DFT results

At the PBEsol level, SrPb₂Te₃ (P3̄m1) shows a volume of 34.5 A^3/atom. According to r2SCAN, Pd₄Cu₅ (Immm) has a volume of 13.1 A^3/atom. At the SevenNet-0 (machine-learned potential) level, Ba₂C₂Br (C2/c) (remark: doubtful: it relaxed to a cell whose proportions differ from the given one's by over 8%) shows a volume of 30.0 A^3/atom. According to GFN1-xTB (tight binding), Pt7Al (Fm-3m) (+3% uniaxial strain along [111]) has a volume of 16.3 A^3/atom. At the MACE-MPA-0 (machine-learned potential) level, OsP₄ (C222₁) shows a volume of 15.7 A^3/atom. According to PET-OMat-S (machine-learned potential), Co₄NiCu₃ (R3̄m) has a volume of 11.2 A^3/atom. At the r2SCAN level, PtCo₂CuAl₄ (R3̄m) shows a volume of 12.4 A^3/atom. According to HSEsol, CdHg₄Se₃STe (C222₁) has a volume of 28.6 A^3/atom. According to rev-vdW-DF2, HfSSe (P2) (remark: doubtful: it relaxed to a cell whose proportions differ from the given one's by over 8%) has a volume of 29.0 A^3/atom. According to MACE-MPA-0 (machine-learned potential), Rh₄CoNiZn₆ (I4/mmm) has a volume of 13.3 A^3/atom. According to PBEsol, MgErNi₄ (F4̄3m) has a volume of 13.6 A^3/atom. At the PET-OMat-S (machine-learned potential) level, Cu₂Au₂In₃Sn (Pmm2) shows a volume of 20.3 A^3/atom. According to r2SCAN, AuCd2InS4 (I-42m) has a volume of 24.8 A^3/atom. At the PET-OMat-S (machine-learned potential) level, Hg₃Cd₂Te₅ (R3̄m) shows a volume of 29.1 A^3/atom. According to PBEsol, Nb₄W₂PtCu (R3̄m) has a volume of 16.1 A^3/atom. At the MACE-MPA-0 (machine-learned potential) level, CuBa₂Fe₂N₃ (C2/c) shows a volume of 17.1 A^3/atom. According to PBEsol, K2PdBr3Cl (Amm2) has a volume of 31.9 A^3/atom. At the HISS level, IrNiZn₆ (Pmm2) shows a volume of 13.3 A^3/atom. At the HSE06 level, MgLi₂SiSe₄ (I4̄2m) shows a volume of 23.4 A^3/atom. According to r2SCAN, KLiCd₃O₄ (Cm) has a volume of 15.2 A^3/atom. At the r2SCAN level, NiZrO₃ (R3̄) shows a volume of 11.4 A^3/atom. At the HSE06 level, La₂YMn₄Sn₄ (Immm) (P = 6 GPa) (remark: not the ground state) shows a volume of 22.9 A^3/atom. At the r2SCAN level, La2Co3RuGe4 (P-4m2) shows a volume of 17.6 A^3/atom. Experimentally, CaC2 (P-1) has a volume of 16.32 Å³/atom (diffraction). At the PBEsol level, CaC₂ (P1̄) shows a volume of 15.4 A^3/atom.